First-principles data

BaSrTiSnO₆ (space group I-4) by DFT (PBEsol) → mean electronic relative permittivity 5.141, long-wavelength refractive index (mean over directions) 2.267, birefringence (extraordinary less ordinary index) 0.007
ordered Sn₀.₅Ge₀.₅S₂ (space group P3m1) by PET-OMat-S+D3(BJ) (machine-learned potential) → shear modulus (Hill average) 17.35 GPa, Young's modulus (Hill average) 45.07 GPa, elastic constant C11 133.8 GPa, elastic constant C12 48.82 GPa, elastic constant C13 14.71 GPa, elastic constant C33 25.97 GPa
ordered AlP₀.₂As₀.₈ (space group I-4), neutral Al vacancy (next to 4 As), 30 atoms per supercell by DFT (PBEsol) → mean outward shift of the defect site's first shell of neighbours -0.244 Å, largest shift of a host atom 0.247 Å
PbMg₂S₃O₁₂ (space group P6₃/m) by DFT-LDA → hole mass (harmonic mean over directions) 2.401 m_e
Fe₂Co₂PtNi(110) (space group P4/mmm), 4.1 Å slab by DFT (PBE) → mean distance to the nearest neighbour 2.382 Å, distance between the film's outermost nuclei 2.264 Å, shortest distance between two atoms 2.329 Å
ZrSnTe₄ (space group P3m1), neutral Te vacancy (site 1 of 4), 24 atoms per supercell, pure elements as reference by DFT (PBE) (remark: doubtful: it includes the strain energy of another functional's geometry) → formation energy 2.69 eV
ordered HfSe₀.₅S₁.₅, 2D sheet by TPSS → electron affinity 5.13 eV
AlB2-type tantalum diboride (space group P6/mmm), with +0.75% equibiaxial strain applied parallel to (0001) by DFT (PBE) → density of states within about 0.4 eV of the Fermi level 0.321 states/eV per atom
Al₄P₂AsSb(11-20) (space group R3m), 8.1 Å slab by revPBE → ionization potential 4.93 eV
LaIrSi₃ (space group I4mm), neutral Si vacancy (4-fold site), 25 atoms per supercell, pure elements as reference by DFT (PBEsol) → formation energy 2.47 eV
WTe2 (space group Pmn21), sheet, 1 layer by DFT (PBE) → work function 4.34 eV [experimental value: WTe2 (Pmn21): work function = 4.9 eV ((001) face, laser ARPES)]
TaWSe₄ (space group Cm), 2D sheet, 2-layer by PBE+D3(BJ) → calculated band gap 0.00 eV
AgInSe2 (space group P4/nmm), (100) surface, 5.9 Å film by PBE+D3(BJ) → density of states within about 0.2 eV of the Fermi level 0.580 states/eV per atom
VMoO5 (space group P4/n), sheet, 1 layer by r2SCAN+D3(BJ) → formation energy -2.18 eV/atom
Co₄HfZrSi₄(010) (space group C2/m), 5.5 Å slab by r2SCAN meta-GGA → density of states within about 0.2 eV of the Fermi level 0.922 states/eV per atom
Sb₂Te₃ (diantimony tritelluride) (space group R-3m), 2D sheet, 3-layer by vdW-DF-cx → ionization potential 4.61 eV
IrCo3 (space group P-6m2) by r2SCAN meta-GGA → magnetic moment 1.51 μB/atom
MgCd3HgTe5 (space group Imm2) by MACE-MPA-0 (machine-learned potential) → shear modulus (Hill average) 12.41 GPa, Young's modulus (Hill average) 33.14 GPa
MAX-phase Ti₂CGe, neutral Ge vacancy, 32 atoms per supercell by r2SCAN meta-GGA → mean outward shift of the defect site's first shell of neighbours -0.007 Å, largest shift of a host atom 0.066 Å
CsNC (space group Amm2), (010) surface, 11.5 Å film by r2SCAN meta-GGA → surface energy 0.16 J/m2
vanadium(IV) oxide(R), neutral B interstitial, 24 atoms per supercell by DFT (PBEsol) → density of states within about 0.4 eV of the Fermi level 0.437 states/eV per atom, spin polarisation near the Fermi level 63.26 %, net spin moment of the cell 10.97 μB, largest spin moment on one atom 1.062 μB
Ti₂Ga (space group P6₃/mmc) by rVV10 → density of states within about 0.2 eV of the Fermi level 1.185 states/eV per atom
Ti₃SnS₈ (space group P-3m1), 2D sheet, 1 layer thick by r2SCAN+rVV10 → ionization potential 6.43 eV
AgCuO(100) (space group P4₃22), 13.2 Å slab by HSEsol → electron affinity 5.52 eV
TiTaAl₂ (space group C2/m) by DFT (PBE) → density of states within about 0.4 eV of the Fermi level 0.609 states/eV per atom
Na₂LiSbO₄ (space group P-6m2), -1% biaxial strain in the (0001) plane, indexed on the ordered cell by DFT (PBEsol) → lattice constant a 3.566 Å, lattice constant c 9.314 Å
ordered KCl₀.₅Br₀.₅(11-20) (space group R-3m), 4.4 Å slab by DFT-LDA → surface energy 0.29 J/m2
Mg₃ZnCd₂Te₆ (space group P31m) by PBEsol+D3 → electron effective mass 0.11 m_e
YGaAlN₃ (space group Cc) by PET-OMat-S+D3(BJ) (machine-learned potential) → bulk modulus 161 GPa
FeOF (iron(III) oxyfluoride) (space group Pmn2₁), neutral Fe vacancy, 24 atoms per supercell by r2SCAN meta-GGA → net spin moment of the cell 2 μB, largest spin moment on one atom 3.929 μB
alpha-quartz silicon(IV) oxide(0001), 5.5 Å slab by HSE06@PBE → ionization potential 9.62 eV [experimental value: SiO2 (amorphous): ionisation energy = 9.4 eV]
ordered Si₀.₅Ge₀.₅(0001) (space group R-3m), film thickness: 19.2 Å, termination: H by DFT-LDA → electron affinity 3.92 eV